Computed values

Formula & Symmetry & System & measured & Functional & Result \\
\hline
Sc$_4$P$_3$S & No. 139 & - & - & r2SCAN meta-GGA & mass per unit volume 3.42 g cm⁻³; decomposition energy (negative if stable) 0 meV per atom; E$_{coh}$ 5.51 eV/atom; total density of states (TDOS) at E$_F$ 0.22 per eV per atom \\
tetrafluorogermane & No. 217 & - & - & r²SCAN+rVV10 & formation enthalpy -2.55 eV/atom \\
Tl$_5$Hg$_2$Te$_5$ & No. 12 & gap: HSE06, wavelength: 193, period: 100, width: 30, height: 150 & - & Meep, on r²SCAN & extinction ratio of the wire grid at 193 nm 8.9 dB; optical transmission through the wire-grid polarizer (WGP) at 193 nm 23 % \\
BaFe$_2$(P$_2$O$_7$)F$_2$ & No. 59 & - & volume 13.35 Å³/atom (diffraction) & r²SCAN+U & volume 13.4 Å³/atom \\
CaAl$_2$P$_2$ & No. 194 & - & - & G0W0@r²SCAN, with spin-orbit coupling where it matters, averaged at 300 K, over all directions & direction-averaged hole mass from G0W0 0.295 m_e \\
TbNi2Si2 & I4/mmm, no. 139 & (104)-oriented surface, nonmagnetic calculation & - & r2SCAN meta-GGA & E$_{surf}$ 1.72 J m-2 \\
B20 ruthenium monosilicide & - & - & - & r2SCAN meta-GGA & κ$_{ph}$,a (300 K, r2SCAN BTE) 16.03 W/mK; lattice thermal conductivity along the b axis at 300 K (BTE, r2SCAN) 16.03 W/mK; κ$_L$ along c at 300 K (r2SCAN-BTE) 16.03 W/mK; cutoff MFP giving half of the total lattice thermal conductivity at 300 K by the BTE with the r2SCAN meta-GGA 71.8 nm; isotopically pure average lattice thermal conductivity at 300 K (r2SCAN, BTE) 16.70 W/mK; four-phonon scattering rate of heat-carrying phonons normalized to their total rate at 300 K (Boltzmann equation, r2SCAN functional) 3.5 % \\
TlSc$_4$Se$_3$ & No. 194 & - & - & DFT (PBEsol) & magnetization M 0.00 Bohr magnetons per atom \\